Simulation summary

Task: estimate the r²SCAN+rVV10 result for Cr1 Cs1 Se4 Sn1 [Pm, monoclinic].
Answer: distance to the next valence band of its spin 0.00 eV

Task: estimate the DFT-r2SCAN result for Ga1 Lu1 [Cmcm, orthorhombic].
Answer: field gradient Vzz (Lu) 4.87 ×10²¹ V/m², field gradient's asymmetry (Lu) 0.16, quadrupole coupling size (Lu) 411 MHz, highest NQR line (Lu) 87.9 MHz, field gradient Vzz (Ga) -3.11 ×10²¹ V/m² and field gradient's asymmetry (Ga) 0.92

In the lab, Co4 Na10 O9 (P-1) shows a volume of 14.23 Å³/atom (diffraction).
Q: What does r²SCAN+U give for Co4 Na10 O9 [P-1, triclinic]?
A: The volume is 14.0 Å³/atom.

Task: estimate the DFT-r2SCAN result for Ca2 Mn1 P3 Pt7 [I-4m2, tetragonal].
Answer: plasma frequency 2.64 eV, rms Fermi velocity 3.83 ×10⁵ m/s, resistivity times mean free path 29.9 ×10⁻¹⁶ Ω m², lowest plasma frequency 1.34 eV, highest plasma frequency 3.08 eV and resistivity times mean free path along best axis 21.9 ×10⁻¹⁶ Ω m²

Task: estimate the DFT-r2SCAN result for Au2 Ca1 Sc2 [P4/mbm, tetragonal].
Answer: absorption of a small sphere in water (400 to 700 nm) 32 μm²/μm³ and absorption of a small sphere in water (700 to 1350 nm) 5.6 μm²/μm³

Q: What does DFT-HSE06 give for Gd1 N3 Y2 [P-3m1, trigonal]?
A: The theoretical band gap is 0.69 eV.

Q: What does DFT-r2SCAN give for C9 Ti10 [C2/c, monoclinic]?
A: The resistivity times mean free path along worst axis is 38.5 ×10⁻¹⁶ Ω m².

Q: What does r²SCAN+rVV10 shifted to the HSE06 gap give for Ag1 Cr1 Sr1 Te3 [P21/m, monoclinic]?
A: The theoretical onset above band gap is 0.40 eV, the onset of direct absorption at 10 per μm is 1.46 eV, the direct absorption at 589 nm is 21 per μm and the efficiency of an ideal solar cell 0.5 μm thick by direct absorption is 11.2 %.

Task: estimate the DFT-HSE06 result for Br5 Ni1 Tl2 [I4mm, tetragonal].
Answer: theoretical least direct gap 0.49 eV and theoretical band gap with spin-orbit coupling 0.45 eV

Q: What does DFT-r2SCAN give for tin-119 Mössbauer spectra of Fe1 O6 Ru1 Sn1 [P42nm, tetragonal]?
A: The isomer shift against CaSnO3 or SnO2 (Sn) is 0.15 mm/s, the quadrupole splitting (Sn) is -0.38 mm/s, the field gradient Vzz (Sn) is 4.41 ×10²¹ V/m² and the field gradient's asymmetry (Sn) is 0.53.

Q: What does r²SCAN+U give for Ba2NbMoO6 [Fm-3m]?
A: The elastic constant (C11) is 324 GPa, the elastic constant (C12) is 87.5 GPa and the elastic constant (C44) is 84.2 GPa.

Q: What does r²SCAN+U give for K1 Mn1 O8 S2 [P-1, triclinic]?
A: The net magnetic moment is 0.33 μB/atom.

Q: What does DFT-r2SCAN give for CaNb2Ru3 [P4/mmm]?
A: The field gradient Vzz (Ca) is -1.44 ×10²¹ V/m², the field gradient's asymmetry (Ca) is 0.00, the quadrupole coupling size (Ca) is 1.42 MHz, the highest NQR line (Ca) is 0.305 MHz, the field gradient Vzz (Nb) is 1.69 ×10²¹ V/m² and the field gradient's asymmetry (Nb) is 0.00.

Q: What does DFT-r2SCAN give for B1 Hf1 Ru3 [Pm-3m, cubic]?
A: The states at the Fermi level per eV per atom of its element (Hf 5d) is 0.11, the states at the Fermi level per eV per atom of its element (Ru 4d) is 0.52 and the states at the Fermi level per eV per atom of its element (B 2p) is 0.11.

Q: What does DFT-r2SCAN give for Au2 Pd8 S1 [P-1, triclinic]?
A: The states at Fermi level with spin-orbit coupling is 0.51 per eV per atom.

Q: What does DFT-r2SCAN give for Au1 Ga1 Sc2 [P4/mmm, tetragonal]?
A: The reflectance (450 nm) is 43 %, the reflectance (550 nm) is 44 %, the reflectance (633 nm) is 44 % and the reflectance (650 nm) is 45 %.